Computed values

SnMnCu$_2$S$_4$ (space group I-4) (on the lattice of Cu2MgSnS4) was studied in optB86b-vdW, where its calculated band gap equals 0.00 eV. In the lab, unstrained SnMnCu2S4 (stannite, I-42m) shows a band gap of 1.59 eV (direct).
Within PBEsol, Ga4AlP3Sb2 (space group R3m) (on the lattice of Ga4AlAs3Sb2) is found to have a calculated band gap of 0.00 eV.
cristobalite-type GeO$_2$ (space group P4$_1$2$_1$2) was studied in PBEsol0, where its calculated band gap equals 6.13 eV. In experiments on GeO2 (rutile, P42/mnm), the band gap is 4.6 eV (single crystal, spectroscopic ellipsometry).
Within r2SCAN, Au$_2$CaBaAsP (space group C2/m) is found to have a calculated band gap of 0.00 eV.
AlGaSb$_2$ (space group R3m) was studied in HSE12s, where its calculated band gap equals 1.27 eV.
Sc$_2$SrO$_4$ (space group C2/m) was studied in r2SCAN, where its calculated band gap equals 3.67 eV.
AuC$_2$N$_3$ (space group Cmcm) (-2.4% biaxial strain in the (001) plane) was studied in DD-RSH-CAM (remark: doubtful: the step to a band edge, which was taken from another method's bands, may not hold here), where its calculated band gap equals 4.30 eV.
Ca$_2$SrO$_3$ (space group P-3m1) was studied in SOGGA11, where its calculated band gap equals 3.56 eV.
Ag5Al (space group P-62m) was studied in r2SCAN, where its calculated band gap equals 0.00 eV.
Within PBEsol, AgRbS (space group P4/nmm) is found to have a calculated band gap of 0.59 eV.
Within GW (G0W0 from r²SCAN), Zn$_2$Hg$_2$CdSe$_5$ (space group I-4m2) is found to have a calculated band gap of 0.83 eV.
Within DD-PBE0, Zn$_2$STe (space group P-4m2) (-0.8% uniaxial strain along [001]) is found to have a calculated band gap of 1.79 eV. When unstrained ZnS0.5Te0.5 (alloy) is measured, the band gap is 2.36 eV.
Within HSE06, Al5N2P2Sb (space group R3m) is found to have a calculated band gap of 0.00 eV.
Within DD-RSH-CAM, MgZnBe2Se4 (space group I-4) is found to have a calculated band gap of 4.09 eV.
Within r²SCANh, Na$_3$BrI$_2$ (space group I4/mmm) is found to have a calculated band gap of 5.01 eV.
Within PBEsol+SOC, AgNi2AlO4 (space group I-42m) (+1.2% biaxial strain in the (110) plane) is found to have a calculated band gap of 0.00 eV.